Computed values

Q: What does DFT-r2SCAN give for orthorhombic CsLi₂BS₃ [Pnma, no. 62]?
A: The crystal density is 2.60 g/cm^3, the decomposition energy (negative if stable) is -5 meV per atom and the cohesion energy is 3.95 eV per atom.

Task: estimate the DFT-PBEsol result for rhombohedral ThPt₅Sn [R-3m, no. 166].
Answer: magnetic moment per atom 0.00 μ_B/atom

Task: estimate the DFT-r2SCAN result for tetragonal Mn₂Co₃NiGe₂ [I-42d, no. 122].
Answer: decomposition energy (negative if stable) -19 meV per atom and electronic density of states at the Fermi level N(EF) 0.20 per eV per atom

Q: What does DFT-HSE06 give for scheelite-type silver metaperiodate?
A: The calculated minimum direct band gap is 1.96 eV.

Task: estimate the r2SCAN+rVV10 result for rhombohedral Rb₂SmScTe₄ [R-3m, no. 166].
Answer: volume per atom 36.0 Å^3/atom

Q: What does DFT-r2SCAN give for rhombohedral KRhBi₆ [R-3, no. 148]?
A: The magnetic moment per atom is 0.00 μ_B/atom.

Q: What does DFT-r2SCAN give for Rb2ThBr6 [I4/m]?
A: The formation energy per atom is -2.04 eV per atom.

Q: What does DFT-PBE give for monoclinic lithium ditungstate [C2/m, no. 12]?
A: The formation energy per atom is -2.22 eV per atom.

Q: What does r2SCAN+U give for triclinic CrTaOCl₅ [P1, no. 1]?
A: The formation energy per atom is -1.69 eV per atom.

Q: What does DFT-r2SCAN give for rhombohedral PdZrF₆ [R-3, no. 148]?
A: The volume per atom is 15.5 Å^3/atom.

Q: What does DFT-HSE06 give for MgBeH4 [Cmcm]?
A: The calculated E_gap is 4.08 eV.

Q: What does DFT-r2SCAN give for tetragonal LaZnNTe [P4/nmm, no. 129] (remark: the magnetic order is undecided)?
A: The magnetic moment per atom is 0.04 μ_B/atom.

Task: estimate the DFT-HSE06 result for BeP2O6 [C2/c].
Answer: calculated minimum direct band gap 7.87 eV

Task: estimate the DFT-r2SCAN result for Th2S3-type titanium sesquioxide.
Answer: shear modulus G 162 GPa and modulus of elasticity in tension 403 GPa
Experiment gives Ti2O3 (α-Al2O3 type, R-3c) a shear modulus of 93.92 GPa (300 K, Hill average of single-crystal constants, ultrasonic pulse).

Q: What does DFT-r2SCAN give for tetragonal U₂Ni₂Sn [P4/mbm, no. 127]?
A: The maximum magnetic moment on an individual atom is 2.00 μ_B, the net magnetization is 0.00 T, the Fermi-level spin polarization magnitude is 0.0 % and the energetic preference for ferromagnetism over the lowest-lying alternative ordering is -35 meV per magnetic atom.

Q: What does DFT-r2SCAN give for monoclinic KSnS₂ [C2/m, no. 12]?
A: The crystal density is 3.59 g/cm^3, the decomposition energy (negative if stable) is 103 meV per atom, the cohesion energy is 3.35 eV per atom and the electronic density of states at the Fermi level N(EF) is 0.70 per eV per atom.

Q: What does DFT-r2SCAN give for rhombohedral CuVO₃ [R3c, no. 161]?
A: The magnetic moment per atom is 0.00 μ_B/atom.

Q: What does DFT-r2SCAN give for orthorhombic CrCoSi [Pnma, no. 62]?
A: The formation energy per atom is -0.38 eV per atom.

Q: What does DD-r2SCANH with spin-orbit coupling give for Ba2Lu2O5 [Pbam]?
A: The calculated E_gap is 5.30 eV.

Task: estimate the DFT-r2SCAN result for rhombohedral HfMn₃Rh₃Pd [R-3m, no. 166].
Answer: crystal density 10.44 g/cm^3, decomposition energy (negative if stable) 35 meV per atom, cohesion energy 5.19 eV per atom and electronic density of states at the Fermi level N(EF) 0.21 per eV per atom

Task: estimate the DFT-PBE result for half-Heusler HoNiBi.
Answer: formation energy per atom -0.68 eV per atom

Task: estimate the PBE0 result for Rb2LiTlF6 [Fm-3m].
Answer: calculated minimum direct band gap 6.33 eV and crystal density 5.24 g/cm^3

Q: What does PBEsol, Reuss's bound at 300 K give for ilmenite-type MgSnO3 [R-3]?
A: The Reuss lower bound on the bulk modulus at T = 300 K from GGA-PBEsol is 141.6 GPa.

Q: What does DFT-PBE give for monoclinic Ba₂AuC₂ [C2/m, no. 12]?
A: The crystal density is 5.76 g/cm^3, the decomposition energy (negative if stable) is 166 meV per atom, the cohesion energy is 4.70 eV per atom and the electronic density of states at the Fermi level N(EF) is 0.73 per eV per atom.

Q: What does DFT-PBE give for InP3 [R-3m]?
A: The crystal density is 4.15 g/cm^3, the cohesion energy is 3.27 eV per atom and the electronic density of states at the Fermi level N(EF) is 0.156 per eV per atom.

Task: estimate the DFT-PBEsol result for rhombohedral Cs₂Cr₃ThO₁₂ [R32, no. 155].
Answer: volume per atom 20.0 Å^3/atom

Task: estimate the DFT-PBE result for C15 HfZn2 [Fd-3m].
Answer: maximum magnetic moment on an individual atom 0.43 μ_B, net magnetization 0.18 T, Fermi-level spin polarization magnitude 38 % and energetic preference for ferromagnetism over the lowest-lying alternative ordering 15 meV per magnetic atom

Q: What does DFT-HSE06 give for tetragonal LiSiBO₄ [I-4, no. 82]?
A: The volume per atom is 9.4 Å^3/atom.
Experiment gives it a volume of 9.29 Å³/atom (diffraction).

Q: What does DFT-r2SCAN give for RuP3 [P-1]?
A: The crystal density is 5.25 g/cm^3, the decomposition energy (negative if stable) is 63 meV per atom and the cohesion energy is 4.66 eV per atom.

Task: estimate the DFT-r2SCAN result for cubic YCu₄In [F-43m, no. 216].
Answer: calculated E_gap 0.00 eV

Task: estimate the DFT-r2SCAN result for rhombohedral PdTiF₆ [R-3, no. 148].
Answer: volume per atom 13.5 Å^3/atom

Task: estimate the DFT-HSE06 result for monoclinic ThPSe [P2₁/c, no. 14].
Answer: calculated E_gap 0.00 eV